First-principles data

When rhombohedral ZnHfO3 (R3c) is calculated with HSE06 (remark: doubtful: two programs disagree under PBEsol), the volume is 11.5 Å³/atom.
When monoclinic Mg2TiGeO6 (C2/m) (periodic 1/1 multilayer) is calculated with PBEsol, the volume is 9.4 Å³/atom.
When tetragonal MnCoNi2 (P4/mmm) is calculated with SCAN+rVV10 (remark: doubtful: it relaxed to a cell whose proportions differ from the given one's by over 8%), the volume is 11.2 Å³/atom.
When tetragonal SmMnGa (P4/nmm) is calculated with PBEsol, the volume is 20.2 Å³/atom.
We ran WC on B2 MgY and found that its volume is 26.5 Å³/atom. Measurements on MgY (Pm-3m) find a volume of 27.65 Å³/atom (diffraction).
We ran PBEsol on triclinic Rh2SnSiS2 (P-1) (periodic 4/4 multilayer) and found that its volume is 16.8 Å³/atom.
We ran MACE-MPA-0 (machine-learned potential) on CsGeClBr2 (P4mm) and found that its volume is 35.8 Å³/atom.
When orthorhombic Y4PdPtAl2 (Pmm2) (periodic 2/2 multilayer) is calculated with PET-OMat-S (machine-learned potential), the volume is 23.7 Å³/atom.
We ran PBEsol on tetragonal BaWO4 and found that its volume is 16.6 Å³/atom.
We ran PET-MAD-S 1.6 (machine-learned potential) on Y2SnGe (Amm2) (1 + 1 superlattice) and found that its volume is 25.4 Å³/atom.
When CuNiZn2Ge (P2/m) (1 + 1 superlattice) is calculated with MACE-MPA-0 (machine-learned potential), the volume is 14.5 Å³/atom.
We ran PBEsol on cubic Mn2CoGa (F-43m) (remark: doubtful) and found that its volume is 11.5 Å³/atom.
We ran r2SCAN on MnFeCo2Si2 (P21/c) (2 + 2 superlattice) and found that its volume is 11.6 Å³/atom.
We ran PET-OMat-S (machine-learned potential) on BaSrNi2Zn2Si4 (C222) and found that its volume is 18.4 Å³/atom.
We ran r²SCAN+rVV10 on BaLa2Co (R3m) and found that its volume is 36.2 Å³/atom.
We ran PBEsol on monoclinic B4SbAsP2 (Pm) (periodic 2/2 multilayer) and found that its volume is 13.5 Å³/atom.
We ran r2SCAN on CaMgNbN3 (C2) and found that its volume is 14.0 Å³/atom.
When cubic Ca3MgN (Pm-3m) is calculated with r2SCAN, the volume is 25.0 Å³/atom.
We ran PBEsol on monoclinic TaNbPd6 (P2_1/m) (periodic 2/2 multilayer) and found that its volume is 15.0 Å³/atom.
We ran r2SCAN on BaCoRhAsP (C222) (2 + 2 superlattice) and found that its volume is 19.6 Å³/atom.
When Ge-III is calculated with vdW-DF3-opt1, the volume is 20.7 Å³/atom. Experimentally, it has a volume of 20.45 Å³/atom (diffraction).
When tetragonal La2Ir3NiAs4 (P-4m2) is calculated with r2SCAN, the volume is 18.5 Å³/atom.
When tetragonal YInAl2 (P4/mmm) is calculated with HSE06, the volume is 20.9 Å³/atom.
When orthorhombic IrCd4 (Ccce) is calculated with r2SCAN, the volume is 23.6 Å³/atom.